Calculated properties

1. δ′-Ti₂N, Nb(Ti) defect, sublattice concentration 1/20: r2SCAN electronic DOS in a window of about ±0.4 eV centered on the Fermi energy 0.466 states/eV per atom
2. Pd₂SeS₃ (Pc), sheet, 3 monolayers: HSE06 E_vac − E_CBM 4.5 eV
3. FeCo₅ (Cmmm), (010) surface plane, 15.8 Å slab: HSE06 magnetic moment per atom 2.1 μB per atom
4. half-Heusler NaCdAs, (110) surface plane, 13.8 Å slab: HSE06 E_vac − E_CBM 3.2 eV
5. SrRuGe3 (P63/mmc), (11-20) surface, 9.2 Å film: rev-vdW-DF2 electron work function 4.2 eV
6. YBiV₂O₈ (I-4m2): HSE06 calculated max. energy gap near EF 4.177 eV, calculated electronic gap between occupied and empty levels 4.177 eV [observed: Bi0.5Y0.5VO4 (alloy, I41/amd): band gap 2.7 eV (diffuse reflectance onset)]
7. MgZrNi₂Bi₂ (I-42d): PET-OMat-S (machine-learned potential) mean atomic volume 20 Å³ per atom
8. Rh3Cu (R-3m): r2SCAN calculated band gap Eg 0.0 eV
9. Ta₃Mo₂Rh (Cmmm), (010) surface plane, 6.7 Å slab: vdW-DF-cx electron work function 4.5 eV
10. C15 TaV₂ (Fd-3m), Sc(Ta) defect, 12.5% Sc-doped: PBEsol electronic DOS in a window of about ±0.4 eV centered on the Fermi energy 1.438 states/eV per atom
11. C49-TiSi₂, Ag(Si) defect (12-fold site), sublattice concentration 1/20: r2SCAN substitution energy E_sub 1.3 eV
12. Cu₂₁SiGe₂ (Immm): PET-MAD-S 1.6 (machine-learned potential) mean atomic volume 12 Å³ per atom